Calculated properties

According to HSE06, zinc blende boron phosphide (F-43m) (+1% uniaxial strain along [110]) has a calculated smallest direct gap of 4.248 eV, an energy relative to the unstrained cell of 1.406 meV/atom and a uniaxial stress, positive in tension of 3.957 GPa. In experiments on BP (F-43m), the smallest direct gap is 4.25 eV (film, photo- and electroreflectance).
According to BEEF-vdW, Cs2SnBrCl3I2 (Fmm2) (+3% biaxial strain in the (100) plane) has a calculated smallest direct gap of 1.175 eV.